Simulation summary

RbMgBiCl6 (space group P312) (pressure: 3 GPa) was studied in DD-RSH-CAM, where its theoretical energy gap equals 6.27 eV. InGa6N7 (space group R3m) was studied in DFT (r2SCAN), where its theoretical energy gap equals 1.05 eV. In3Al3Sb2As4 (space group P3m1) was studied in hybrid DFT (HSE06), where its theoretical energy gap equals 0.83 eV. C6H4N2Se (space group P21/c) (pressure: 3 GPa) was studied in DFT (LDA), where its theoretical energy gap equals 2.96 eV. Within vdW-DF3-opt1, YScO4 (space group Cm) ((001) biaxial strain, ε = +0.5%) is found to have a theoretical energy gap of 3.53 eV. InGa4P2N2Sb (space group Cm) (at 5 GPa) was studied in DFT (r2SCAN), where its theoretical energy gap equals 0.00 eV. Ge2Si5C (space group P3m1) (pressure: 6 GPa) was studied in DFT (LDA), where its theoretical energy gap equals 0.00 eV. FeCoNi2 (space group I4/mmm) ((001) biaxial strain, ε = +1.2%) was studied in DFT (r2SCAN), where its theoretical energy gap equals 0.00 eV. SrGaTaO5 (space group C2/c) (ε_[010] = -1.5%, uniaxial) was studied in hybrid DFT (HSE06), where its theoretical energy gap equals 5.26 eV. NbAu5 (space group Cmmm) was studied in DFT (r2SCAN), where its theoretical energy gap equals 0.00 eV. Within HSE06+D3(BJ), C20H20S2 (space group P-1) is found to have a theoretical energy gap of 3.50 eV. Cr3Zn (space group Cmmm) was studied in hybrid DFT (HSE06), where its theoretical energy gap equals 0.00 eV. Li2MgY3S6 (space group C2/m) was studied in hybrid DFT (HSE06), where its theoretical energy gap equals 0.00 eV. SnGeSTe (space group Pm) was studied in hybrid DFT (HSE06), where its theoretical energy gap equals 0.83 eV. Within DFT (r2SCAN), TaNbRu2Cu4 (space group Pmm2) (ε_[001] = +2%, uniaxial) is found to have a theoretical energy gap of 0.00 eV. Within r²SCAN+SOC, Zr2Nb2Ge3 (space group C2/m) ((001) biaxial strain, ε∥ = +2.25%, ε⊥ = 0) is found to have a theoretical energy gap of 0.00 eV. rhombohedral perovskite LaCuO3 was studied in WC, where its theoretical energy gap equals 0.00 eV. Mg2Al2S3Te2 (space group P-3m1) was studied in HSE12, where its theoretical energy gap equals 3.30 eV. Fe5PtPdNi (space group Imma) was studied in DFT (PBEsol), where its theoretical energy gap equals 0.00 eV. Mg6BiSbN (space group F-43m) (+3% biaxial strain in the (001) plane) was studied in SG4, where its theoretical energy gap equals 0.00 eV. When RuSi (P213) is measured, the band gap is 0.31 eV (activated resistivity). RuSi (space group P4/nmm) was studied in PBEsol+DMFT, where its theoretical energy gap equals 0.00 eV. Within DFT (PBEsol), Fe9Al8In4 (space group P1) (+0.75% biaxial strain in the (100) plane) is found to have a theoretical energy gap of 0.00 eV. AsS2 (space group C2/m) (ε_[010] = +2%, uniaxial) was studied in DSH, where its theoretical energy gap equals 1.53 eV. In the lab, WTe2 (1T', 6-layer polytype) shows a band gap of 0.06 eV (quantum spin Hall monolayer on bilayer graphene/6H-SiC, ARPES). Within hybrid DFT (HSE06), tungsten(IV) telluride (space group P-6m2) ((0001) biaxial strain, ε = -0.5%) is found to have a theoretical energy gap of 1.38 eV. Within DFT (LDA), Nb2NiAl3 (space group R-3m) is found to have a theoretical energy gap of 0.00 eV. NaAlTe2 (space group P-3m1) was studied in PBEsol+D3(BJ), where its theoretical energy gap equals 0.67 eV. CSe2 (space group P42/mnm) was studied in PBEsol0, where its theoretical energy gap equals 3.94 eV. Within DFT (r2SCAN), Fe2Pt6CuAg (space group Cm) is found to have a theoretical energy gap of 0.00 eV. Within GW (G0W0 from r²SCAN), MgZnSSe (space group Pm) (-1.6% biaxial strain in the (001) plane) is found to have a theoretical energy gap of 3.60 eV. Ti2TaW6 (space group C2/m) was studied in HSE12, where its theoretical energy gap equals 0.00 eV. Within hybrid DFT (HSE06), Ni2AuIn (space group Pm-3m) is found to have a theoretical energy gap of 0.00 eV. B6PBi3Sb2 (space group P3m1) was studied in HSEsol, where its theoretical energy gap equals 0.47 eV.